Calculated properties

Compound & Space group & System & Theory & Remark & Result & experimental value \\
\hline
COSe & R3m, #160 & pressure: 1 GPa & HISS & - & theoretical band-gap energy 5.39 eV & - \\
C5FeO5 & C2/c, #15 & - & DFT-LDA & - & me* 5.03 m_0 & - \\
Hg6S4SeTe & P3m1, #156 & uniaxial ε_[11-20] = -3%, ε⊥ = 0 & Stillinger-Weber (force field) & - & elastic strain energy 6.820 meV per atom; uniaxial stress σ (positive in tension) -2.780 GPa & - \\
Ca2ScTaO6 & P4/mmm & - & SevenNet-0 (machine-learned potential) & - & volume per atom 13.2 Å^3/atom & - \\
Na2LaYSe4 & P2/m, #10 & - & PET-MAD-S 1.6 (machine-learned potential) & - & frequency of the lowest Γ-point optical mode (negative values denote imaginary frequencies) 62.63 1/cm & - \\
MgRh4ZnGa2 & P4/mmm, #123 & P4/mmm ordered phase, 67% dissimilar pairs & DFT (PBEsol) & - & volume per atom 13.5 Å^3/atom & - \\
Lu3NbO7 & Pnma, #62 & keeping the La3NbO7 lattice & HSE06 hybrid DFT & - & theoretical band-gap energy 4.43 eV & unstrained Lu3NbO7 (alloy, Fm-3m): band gap = 3.8 eV (absorption edge in optical transmission) \\
RbBrF6 & R-3m, #166 & - & HSE06+BSE & - & electron–hole binding energy of the lowest direct excitonic state 2.791 eV; first bright exciton energy EX 3.055 eV & - \\
vacancy-ordered double perovskite Rb2SnCl6 & Fm-3m, #225 & - & BLYP & - & theoretical band-gap energy 2.30 eV & optical gap = 4.42 eV (powder, diffuse reflectance) \\
Rb2NiBrCl2I & Amm2, #38 & - & M08-SO & - & theoretical direct gap Eg,dir 5.630 eV & - \\
Ti2CrN3 & I4/mmm, #139 & - & DFT (PBEsol) & - & density of electronic states g(E) within roughly 0.2 eV on either side of the Fermi level 0.348 states/eV per atom; near-EF spin polarization -14.35 %; polycrystalline shear modulus in the Voigt-Reuss-Hill approximation 175.3 GPa; Young's modulus E in the Hill approximation 437.4 GPa; elastic modulus C11 538.0 GPa; elastic modulus C12 202.7 GPa & - \\
V2WFe2 & R-3m, #166 & - & LAK & doubtful & magnetization M 0.59 μ_B/atom & - \\
Ta3Pd & Pm-3n, #223 & - & HSE06 hybrid DFT & - & compression modulus 222 GPa & - \\
Pb3SnSe2Te2 & R3m, #160 & - & PET-MAD-S 1.6 (machine-learned potential) & - & compression modulus 43 GPa & - \\
Fe5Co2Pd & R3m, #160 & - & MACE-MPA-0 (machine-learned potential) & - & compression modulus 179 GPa & - \\
Zr4PdPtNi2Si4 & Pm, #6 & - & TPSS & - & hole effective mass (harmonic mean over directions) 0.829 m_0 & - \\
V3BC3 & Imm2, #44 & - & HSE06 hybrid DFT & - & density of electronic states g(E) within roughly 0.2 eV on either side of the Fermi level 0.469 states/eV per atom & - \\
Sn3InO & Cmcm & - & DFT (PBEsol) & - & density of electronic states g(E) within roughly 0.2 eV on either side of the Fermi level 0.404 states/eV per atom & - \\
Rb2CuNiCl6 & P-3m1, #164 & -1% biaxial strain parallel to (0001) & DFT (PBEsol) & - & near-EF spin polarization -17.35 %; largest local magnetic moment (spin contribution) 1.279 μB & - \\
γ-TeO2 & P212121 & -2% uniaxial strain along [001] & SG4 & - & volume per atom 14.9 Å^3/atom & unstrained TeO2 (P212121): volume = 15.23 Å³/atom (diffraction) \\
Gd2CN2O2 & P-3m1, #164 & +1.5% biaxial strain parallel to (0001) & PET-OMat-S (machine-learned potential) & - & elastic strain energy 3.581 meV per atom; average in-plane stress (tensile positive) 2.561 GPa & - \\
CaYCo2Si & Imm2, #44 & - & MACE-MPA-0 (machine-learned potential) & doubtful: it relaxed to a cell whose proportions differ from the given one's by over 8% & frequency of the lowest Γ-point optical mode (negative values denote imaginary frequencies) 113.0 1/cm & - \\
fluorite-type SnO2 & Fm-3m, #225 & - & r2SCAN meta-GGA & - & energy relative to the Pbcn phase 260.8 meV per atom & - \\
C40 VSi2 & - & uniaxial ε_[0001] = +2%, ε⊥ = 0 & DFT (PBEsol) & - & density of electronic states g(E) within roughly 0.2 eV on either side of the Fermi level 0.621 states/eV per atom; elastic strain energy 7.006 meV per atom; uniaxial stress σ (positive in tension) 8.600 GPa & - \\
Cr3Ge & Fm-3m, #225 & (111) plane strained biaxially by +1%, remaining dimensions unchanged & PBEsol+DMFT & - & largest screened d-shell local moment in the paramagnetic phase 0.698 μB; maximum instantaneous local moment of a d shell 2.142 μB; effective mass enhancement 1.673 & - \\
ordered PbS0.25Te0.75 & P4/mmm, #123 & +2% [001] uniaxial strain & DFT (PBEsol) & - & elastic strain energy 4.648 meV per atom; uniaxial stress σ (positive in tension) 2.272 GPa & - \\
Cs2Mg2KTlTe4 & Cm, #8 & sheared by +4.5% between the [100] and [010] axes & N12 & - & hole effective mass (harmonic mean over directions) 0.757 m_0 & - \\
Ta3MnO8 & Cm, #8 & - & PET-OMat-S (machine-learned potential) & not the ground state & compression modulus 165 GPa & - \\
NiPd2Sn4 & Cm, #8 & - & HSE06 hybrid DFT & - & theoretical band-gap energy 0.00 eV & - \\
Ag2Bi2ZrO4Se2 & I4/mmm, #139 & +1.5% biaxial strain parallel to (001) & DFT (PBEsol) & - & volume per atom 16.5 Å^3/atom & - \\
Pt3CoGe4 & Pm, #6 & - & DFT (PBEsol) & - & density of electronic states g(E) within roughly 0.2 eV on either side of the Fermi level 0.327 states/eV per atom; polycrystalline shear modulus in the Voigt-Reuss-Hill approximation 69.34 GPa; Young's modulus E in the Hill approximation 183.4 GPa; Poisson's ratio (Voigt–Reuss–Hill average) 0.322; longitudinal sound speed in the polycrystalline material 4.558 km s⁻¹; polycrystalline shear wave velocity 2.334 km s⁻¹ & - \\
MgLa4Ag2Zn & R-3m, #166 & -0.5% [0001] uniaxial strain & PET-OMat-S (machine-learned potential) & - & elastic strain energy 0.139 meV per atom; uniaxial stress σ (positive in tension) -0.318 GPa & - \\